First-principles data

| Crystal | Symmetry | experiment | Functional | Result |
|---|---|---|---|---|
| CsKTe2 | Fm-3m | - | DFT (PBE) | theoretical band gap 0.00 eV |
| DyIr4Ge2 | P42/mnm | - | DFT (PBE) | volume 16.7 Å³ per atom |
| brownmillerite-type Sr2MnAlO5 | - | - | r2SCAN meta-GGA | density 4.77 g/cm³; energy above competing phases 7 meV/atom; cohesive energy 5.68 eV/atom |
| rock-salt LuS | Fm-3m | - | r2SCAN meta-GGA | bulk modulus 111 GPa |
| TlNO2 | C2/c | - | r2SCAN meta-GGA | volume 20.6 Å³ per atom |
| Na2FeF4 | Cm | - | r2SCAN+rVV10 | energy of formation -2.70 eV per atom |
| Na3CeF7 | Cm | - | r2SCAN meta-GGA | density 3.46 g/cm³; energy above competing phases 25 meV/atom; cohesive energy 4.67 eV/atom |
| CsGaSnTe4 | I222 | - | r2SCAN meta-GGA | energy of formation -0.60 eV per atom |
| K3IrO2 | P4_2/mnm | - | r2SCAN meta-GGA | density 4.18 g/cm³; energy above competing phases 46 meV/atom; cohesive energy 3.62 eV/atom |
| Sc4Fe2AlSi3 | P-1 | - | r2SCAN meta-GGA | net moment 0.00 μB per atom |
| gamma-P3N5 | - | volume 9.25 Å³/atom (diffraction) | r2SCAN meta-GGA | volume 9.7 Å³ per atom |
| Cr2Re2Mn | I4/mmm | - | DFT (PBE) | energy of formation 0.07 eV per atom |